AM05 run on monoclinic V2MoHfO8 (P2, No. 3) finished: calculated energy band gap = 0.00 eV
GFN1-xTB (tight binding) run on rhombohedral Ge3SiC (R3m, No. 160) finished: calculated energy band gap = 0.00 eV
HSE06@PBE run on triclinic SnCdSiGeO7 (P1, No. 1) finished: calculated energy band gap = 4.14 eV
LDA run on monoclinic Cu3AgCo2 (Pm, No. 6), constrained to the Pt2AgCu3 lattice finished: calculated energy band gap = 0.00 eV
HSE03 run on monoclinic AlInSc3N5 (Cm, No. 8) finished: calculated energy band gap = 1.82 eV
HSE06 run on monoclinic Zn4Te2SSe (C2, No. 5), C2-type ordering finished: calculated energy band gap = 1.98 eV
HSE06 run on tetragonal lanthanum niobate, (001) in-plane biaxial strain of +1% finished: calculated energy band gap = 5.72 eV [experimental value: unstrained LaNbO4 (monoclinic fergusonite, C2/c): band gap = 4.35 eV (powder, UV-vis diffuse reflectance)]
PBE run on monoclinic AlIn2ScN4 (C2, No. 5) finished: calculated energy band gap = 1.50 eV
PBE run on tetragonal CuLiBr2 (P-4m2, No. 115), (001) in-plane biaxial strain of -0.75% finished: calculated energy band gap = 1.85 eV
HSE06@PBE run on γ-indium sulfide, (0001) in-plane biaxial strain of -2% finished: calculated energy band gap = 1.33 eV [experimental value: In2S3 (γ, P-3m1): optical gap = 1.88 eV (300 K, As-doped, absorption)]
PBE0@PBE run on cubic ZnTeO4 (F-43m, No. 216) finished: calculated energy band gap = 4.34 eV
TPSS run on Ag2CoIn3Sn2 (Pm) finished: calculated energy band gap = 0.00 eV
r2SCAN run on NaCl-type zirconium monophosphide, external pressure of 5 GPa finished: calculated energy band gap = 0.00 eV
rev-vdW-DF2 run on trigonal Mn2PBr (P3m1, No. 156), constrained to the Mn2PI lattice finished: calculated energy band gap = 0.00 eV
PBE0 run on tetragonal BaTiO3 (P4mm), +1.8% shear strain between [110] and [001] (remark: doubtful: the cells may differ in a second way, such as a distortion that only some of them made, so their differences needn't come from the stated change) finished: calculated energy band gap = 4.30 eV [experimental value: unstrained BaTiO3 (perovskite, P4mm): band gap = 3.3 eV (approximate)]
r2SCAN run on rhombohedral Ni4MgS6 (R-3, No. 148), -1.5% uniaxial deformation along [0001], cell otherwise fixed finished: calculated energy band gap = 0.00 eV